{"compound": "In2PAs", "space_group": "I-42d", "method": "DFT-PBEsol", "remark": "without LO-TO splitting", "highest optical phonon frequency at Γ [cm⁻¹]": 316}
{"compound": "FeCoPtNi", "space_group": "P4mm", "method": "EAM (force field)", "remark": "without LO-TO splitting", "highest optical phonon frequency at Γ [cm⁻¹]": 292}
{"compound": "tetragonal CsO2", "system": "at p = 2 GPa", "measured": "CsO2 (I4/mmm) at ambient pressure: highest zone-centre phonon 1137 cm⁻¹ (300 K, Raman)", "method": "DFT-PBEsol", "remark": "without LO-TO splitting", "highest optical phonon frequency at Γ [cm⁻¹]": 1197}
{"compound": "ScB7N8", "space_group": "Cmm2", "method": "PET-OMat-S+D3(BJ) (machine-learned potential)", "remark": "without LO-TO splitting", "highest optical phonon frequency at Γ [cm⁻¹]": 1549}
{"compound": "NiCu5Al2", "space_group": "R-3m", "method": "PET-OMat-S (machine-learned potential)", "remark": "without LO-TO splitting", "highest optical phonon frequency at Γ [cm⁻¹]": 299}
{"compound": "SnC7", "space_group": "R3", "method": "GFN1-xTB (tight binding)", "remark": "without LO-TO splitting", "highest optical phonon frequency at Γ [cm⁻¹]": 1140}
{"compound": "GaSb", "space_group": "Pa-3", "measured": "GaSb (zinc blende, F-43m): highest zone-centre phonon 225.6 cm⁻¹ (Raman scattering)", "method": "DFT-PBEsol", "remark": "without LO-TO splitting", "highest optical phonon frequency at Γ [cm⁻¹]": 203}
{"compound": "TiV2NbSi4", "space_group": "Pmm2", "method": "PET-MAD-S 1.6 (machine-learned potential)", "remark": "without LO-TO splitting", "highest optical phonon frequency at Γ [cm⁻¹]": 436}
{"compound": "BP", "space_group": "F-43m", "system": "using the BAs cell parameters", "measured": "unstrained BP (zinc blende, F-43m): highest zone-centre phonon 794 cm⁻¹ (300 K, Raman scattering)", "method": "DFT-PBEsol", "remark": "without LO-TO splitting", "highest optical phonon frequency at Γ [cm⁻¹]": 684}
{"compound": "cubic SrTiO3", "system": "uniaxial strain ∥ [001]: -1%", "measured": "unstrained SrTiO3 (cubic perovskite, Pm-3m): highest zone-centre phonon 546 cm⁻¹ (earlier experimental reports)", "method": "vdW-DF", "remark": "without LO-TO splitting", "highest optical phonon frequency at Γ [cm⁻¹]": 516}
{"compound": "ordered Sn0.875Ge0.125", "space_group": "Cm", "method": "MACE-MPA-0 (machine-learned potential)", "remark": "without LO-TO splitting", "highest optical phonon frequency at Γ [cm⁻¹]": 182}
{"compound": "HfNiSi", "space_group": "F-43m", "method": "MACE-MPA-0 (machine-learned potential)", "remark": "without LO-TO splitting", "highest optical phonon frequency at Γ [cm⁻¹]": 295}
{"compound": "Hf2TiO6", "space_group": "Immm", "method": "SevenNet-l3i5 (machine-learned potential)", "remark": "without LO-TO splitting", "highest optical phonon frequency at Γ [cm⁻¹]": 645}
{"compound": "ordered AlP0.6As0.4", "space_group": "I-4m2", "method": "PET-OMat-S+D3(BJ) (machine-learned potential)", "remark": "without LO-TO splitting", "highest optical phonon frequency at Γ [cm⁻¹]": 464}
{"compound": "SnGeSi4", "space_group": "Imm2", "system": "biaxial ε_∥ = -2.25%, (001) plane", "method": "PET-OMat-S (machine-learned potential)", "remark": "without LO-TO splitting", "highest optical phonon frequency at Γ [cm⁻¹]": 465}
{"compound": "Si3C", "space_group": "R3m", "system": "uniaxial strain ∥ [0001]: -1%", "method": "GFN1-xTB (tight binding)", "remark": "doubtful: it relaxed to a cell whose proportions differ from the given one's by over 8%; without LO-TO splitting", "highest optical phonon frequency at Γ [cm⁻¹]": 650}